Computed values

Crystal & Space group & Case & Functional & V/N [Å3/atom] & lab value \\
\hline
Pd$_2$SnGe & Pmn2$_1$ & under uniaxial strain of -2% in the [100] direction & LDA & 16.9 & - \\
ZnGeSi2P4 & I-4 & - & PBE & 20.1 & - \\
rocksalt SnS & Fm$\bar{3}$m & - & PBEsol & 23.6 & volume 24.39 Å³/atom (diffraction) \\
Co3Ni4Cu3 & P3m1 & -2% biaxial strain in the (0001) plane & MACE-MPA-0 (machine-learned potential) & 10.9 & - \\
Ti$_3$Nb$_2$Ru$_5$ & P2/m & under uniaxial strain of -0.8% in the [100] direction & r2SCAN & 14.9 & - \\
SnSi$_4$Ge$_5$ & Cm & under uniaxial strain of +1.6% in the [001] direction & GFN1-xTB (tight binding) & 24.1 & - \\
In$_2$GaAlN$_4$ & Aem2 & - & PBE & 13.4 & - \\
La$_2$WO$_6$ & I$\bar{4}$2m & (001) biaxial strain, ε = +2% & PBE & 17.2 & unstrained La2WO6 (Pmn21): volume 15.04 Å³/atom (298 K, diffraction) \\